DFT results

monoclinic HgCdCl4 (space group C2/m, #12) by PBE+D3(BJ) → electron effective mass 0.42 m_0
monoclinic Sn2Ge3SiN8 (space group Cm, #8), +1.5% equibiaxial strain in (001), other strain components zero by HSE06@PBE → computed Eg^dir 2.063 eV
orthorhombic AlInCdO4 (space group Imma, #74), biaxially strained by +1.5% in the (001) plane by MACE-MPA-0 (machine-learned potential) → E_strain 2.392 meV per atom, mean in-plane stress σ∥ (positive = tensile) 2.017 GPa
monoclinic Sn4S3Se5 (space group Cm, #8), biaxially strained by +2% in the (100) plane by PBE+D3(BJ) → V/N 24.9 A^3/atom
tetragonal Ta3Be2 (space group P4/mbm, #127) by PET-OMat-S (machine-learned potential) → V/N 14.2 A^3/atom
TiSiC2 (space group P63mc), on the lattice of HfSiC2 by DFT (PBE) → lowest Γ-point phonon frequency excluding acoustic modes (imaginary reported as negative) 97.34 cm^-1, mean clamped-ion dielectric constant 12.93, orientationally averaged refractive index in the long-wavelength limit 3.596
aluminum nitride, two-dimensional structure by r2SCAN+rVV10 (remark: without LO-TO splitting) → ω_max(Γ) 897 cm^-1
PbF2 (space group P212121) by DFT (PBE) → V/N 20.4 A^3/atom; vs experiment: PbF2 (Fm-3m): volume 17.38 Å³/atom (diffraction)